Calculated properties

Hf3Pt5 (space group Pbam) by PET-OMAD-S (machine-learned potential) → polycrystalline shear modulus in the Voigt-Reuss-Hill approximation 32.39 GPa, VRH-averaged elastic modulus E 92.20 GPa, Poisson's ratio (Hill) 0.423, v_L (polycrystal) 3.643 km s⁻¹, transverse acoustic velocity v_T in polycrystalline form 1.329 km s⁻¹, θ_D^el 174.4 K
SrMoPO2 (space group P4/mmm), under an applied pressure of 12 GPa by PBEsol+DMFT → largest persistent d-electron local moment in the paramagnet 0.140 μB, largest instantaneous d-shell magnetic moment 1.701 μB, mass enhancement m*/m 1.131
wurtzite HgSe (space group P63mc) by GGA-PBEsol → elastic stiffness c44 11.71 GPa, Poisson's ratio (Hill) 0.381, v_L (polycrystal) 2.998 km s⁻¹, transverse acoustic velocity v_T in polycrystalline form 1.317 km s⁻¹, θ_D^el 144.0 K [observed: HgSe (F-43m): Poisson's ratio 0.361 (isotropic average of measured elastic constants), Debye temperature 151 K]
Pb2ZrSnO6 (space group Pm) by mBJ → hole conductivity effective mass (directional harmonic mean) 0.989 m₀